r2SCAN run on Nb4Co3Ni (Amm2) (remark: without LO-TO splitting) finished: highest zone-center phonon frequency = 250 cm⁻¹
SevenNet-l3i5 (machine-learned potential) run on NbCo8 (I4/mmm, No. 139) (remark: without LO-TO splitting) finished: highest zone-center phonon frequency = 260 cm⁻¹
PBEsol run on Cs3KAg2As2 (Pm, No. 6) (remark: without LO-TO splitting) finished: highest zone-center phonon frequency = 222 cm⁻¹
SevenNet-0 (machine-learned potential) run on ordered Cs2.5K0.5As (P-6m2, No. 187) (remark: without LO-TO splitting) finished: highest zone-center phonon frequency = 78 cm⁻¹
vdW-DF2 run on ordered In0.5Ga0.5P (P3m1, No. 156) (remark: without LO-TO splitting) finished: highest zone-center phonon frequency = 311 cm⁻¹ [lab value: In0.5Ga0.5P (alloy, F-43m): highest zone-centre phonon 372 cm⁻¹ (infrared transmission)]
r2SCAN run on Sc3Te4 (I-43d) (remark: without LO-TO splitting) finished: highest zone-center phonon frequency = 205 cm⁻¹
LDA run on AgSeO3 (C2/m, No. 12) (remark: without LO-TO splitting) finished: highest zone-center phonon frequency = 711 cm⁻¹
vdW-DF2 run on CdH2F4 (Fddd) (remark: without LO-TO splitting) finished: highest zone-center phonon frequency = 1438 cm⁻¹
HSE06 run on Co2NiAl (P4/mmm, No. 123) (remark: without LO-TO splitting) finished: highest zone-center phonon frequency = 336 cm⁻¹
LDA run on Ru2CoPtNi2 (P4mm, No. 99) (remark: without LO-TO splitting) finished: highest zone-center phonon frequency = 280 cm⁻¹
HSE06 run on Hf3C2N (P-3m1, No. 164) (remark: without LO-TO splitting) finished: highest zone-center phonon frequency = 674 cm⁻¹
r2SCAN run on UBC (Cmcm, No. 63), +2.4% (001) biaxial strain, out-of-plane dimension fixed (remark: without LO-TO splitting) finished: highest zone-center phonon frequency = 904 cm⁻¹